First-principles data

Cs2Au2HfSe3S (P1), constrained to the Cs2Ag2HfSe3S lattice / OFR2 / computed direct band gap 1.449 eV
Be3Hg2ZnS6 (P3m1), -2.4% (0001) biaxial strain / sX-LDA / computed direct band gap 0.608 eV / energy relative to the unstrained structure 10.04 meV/atom / avg. in-plane stress (+ = tension) -3.575 GPa
HfTiSe4 (P2/m), biaxially strained by +2% in the (100) plane, cell otherwise fixed / HSE06+D3(BJ) / computed direct band gap 0.467 eV / energy relative to the unstrained structure 8.691 meV/atom / avg. in-plane stress (+ = tension) 3.034 GPa
SnB2TiO6 (R-3) / HSE06 / computed direct band gap 3.429 eV
TiPtS2Se2 (P-3m1), constrained to the HfPtS2Se2 lattice / HSE12 / computed direct band gap 0.802 eV
Mg3PI3 (Pm) / HSE06 / computed direct band gap 3.242 eV
vacancy-ordered double perovskite Rb2SnCl6 (Fm-3m) / RS-DDH / computed direct band gap 5.484 eV [observed: optical gap = 4.42 eV (powder, diffuse reflectance)]
PbMg4S3Se2 (C2/m) / HSE06 / computed direct band gap 3.017 eV / reciprocal of the direction-averaged inverse hole effective mass 0.429 m_0
In2Ga2AsSbP2 (Pm), 0.5 GPa / HISS / computed direct band gap 1.082 eV
YGa3N4 (R3m) / r²SCAN / computed direct band gap 1.839 eV
GaAl2PAs2 (I-4m2), +1% axial strain in the [001] direction / HSE06 / computed direct band gap 2.254 eV
Pb4Se2STe (Cm), +1% axial strain in the [001] direction / HISS+SOC (remark: doubtful: the k-points may have missed a band edge, or a crossing of bands) / computed direct band gap 0.748 eV
alpha-SnS (Pnma) / HSE06 (remark: doubtful: the result may owe much to the strain of another method's geometry) / computed direct band gap 1.678 eV [observed: smallest direct gap = 1.3 eV (alpha-SnS, orthorhombic Pnma, single crystal, 300 K, spectroscopic ellipsometry)]
zinc-blende GaSb (F-43m) / PBE0 / computed direct band gap 1.367 eV [observed: band gap = 0.75 eV (zincblende, 300 K)]
Zn4SeS3Br4 (P1) / HSE06 / computed direct band gap 3.323 eV
K2Tl3InI6 (C2) / r²SCAN / computed direct band gap 2.788 eV
Ba2AuO2F (R-3m) / DD-r2SCANH / computed direct band gap 4.555 eV
Ga3AlSbAs3 (Pm) / HISS / computed direct band gap 1.226 eV
Sr2H4SeS3 (Cm), -2% axial strain in the [001] direction / optB86b-vdW / computed direct band gap 3.395 eV
Cu2O3 (Fdd2), constrained to the Ag2O3 lattice / HSE06 / computed direct band gap 1.240 eV
HfTiO6 (Pm) / HSE06+D3(BJ) / computed direct band gap 4.055 eV
Ga2AlP2As (P3m1), +2.4% biaxial strain in the (0001) plane / DSH / computed direct band gap 1.990 eV
RbKCa2Sb2 (P4mm) / HSE06 / computed direct band gap 2.268 eV
SrAg2Se2 (I4/mmm), constrained to the SrAg2Te2 lattice / PBE0 / computed direct band gap 1.602 eV